First-principles data

At the PBE+D3(BJ) level, NbSbCl [P3m1] shows a volume of 21.6 Å³/atom.
According to SevenNet-0 (machine-learned potential), CaPbTi2O6 [Imm2] has a volume of 12.1 Å³/atom.
According to DFT (PBEsol), Mg3CuO4 [Pm-3m] (+0.5% biaxial strain in the (001) plane) has a volume of 9.4 Å³/atom.
At the DFT (PBEsol) level, AlHgO$_2$ [R-3m] shows a volume of 11.6 Å³/atom.
At the DFT-LDA level, ClCrP [P3m1] shows a volume of 17.5 Å³/atom.
According to DFT (PBEsol), ordered MgS$_{0.6}$Se$_{0.4}$ [R3m] has a volume of 23.9 Å³/atom.
According to GFN1-xTB (tight binding), Ge$_2$Si [Imm2] has a volume of 23.5 Å³/atom.
When unstrained AlLaO3 (Pm-3m) is measured, the volume is 11.08 Å³/atom (diffraction). According to MACE-MPA-0 (machine-learned potential), cubic perovskite AlLaO$_3$ (ε$_{biax}$ = +2.4% in the (111) plane) has a volume of 11.5 Å³/atom.
According to PET-MAD-S 1.6 (machine-learned potential), Ga5Al2N7 [R-3m] has a volume of 9.1 Å³/atom.
According to DFT (PBE), NaBr2F [P4/mmm] (at 0.5 GPa) has a volume of 24.4 Å³/atom.
At the MACE-MPA-0+D3(BJ) (machine-learned potential) level, NbAsO5 [P4/nmm] (-2% uniaxial strain along [110]) shows a volume of 13.4 Å³/atom.
In experiments on LaOF (R-3m), the volume is 15.96 Å³/atom (diffraction). According to SevenNet-0 (machine-learned potential), rhombohedral LaOF [R-3m] has a volume of 16.2 Å³/atom.
According to SevenNet-l3i5 (machine-learned potential), Hg2Cd2S3Se [P3m1] has a volume of 27.6 Å³/atom.
According to DFT (PBEsol), GeSeSr$_3$ [P3m1] has a volume of 33.6 Å³/atom.
At the SevenNet-l3i5 (machine-learned potential) level, AsLi$_2$NbO$_6$ [R3] shows a volume of 10.8 Å³/atom.
At the DFT (PBE) level, Hg2STe [P3m1] (-2% uniaxial strain along [0001]) shows a volume of 32.0 Å³/atom.
At the MACE-MPA-0 (machine-learned potential) level, CdO$_3$Sn [C2/m] (ε_[010] = -1.2%, uniaxial) shows a volume of 14.0 Å³/atom.
According to PET-OMat-S (machine-learned potential), FeMnNi [I4mm] (ε$_{biax}$ = -1.5% in the (001) plane) has a volume of 11.1 Å³/atom.
According to DFT-LDA, As$_2$In$_3$Sb [Cm] has a volume of 29.8 Å³/atom.
According to DFT-LDA, CuSnO2 [P4mm] has a volume of 14.9 Å³/atom.
According to PET-OMAD-S (machine-learned potential), KMgScN2 [P-4m2] (at 3 GPa) has a volume of 17.8 Å³/atom.
As measured, unstrained Bi2GeTe4 (R-3m) has a volume of 29.61 Å³/atom (diffraction). According to rVV10, Bi$_2$GeTe$_4$ [R-3m] (ε$_{biax}$ = -1% in the (0001) plane) has a volume of 33.6 Å³/atom.
Experiment gives unstrained AgGaS2 (I-42d) a volume of 21.30 Å³/atom (diffraction). According to DFT-LDA, chalcopyrite AgGaS$_2$ (ε$_{biax}$ = +1% in the (001) plane) has a volume of 20.6 Å³/atom.
According to DFT (PBE), Au$_4$Cu$_3$PdSn$_4$ [C2/m] has a volume of 19.0 Å³/atom.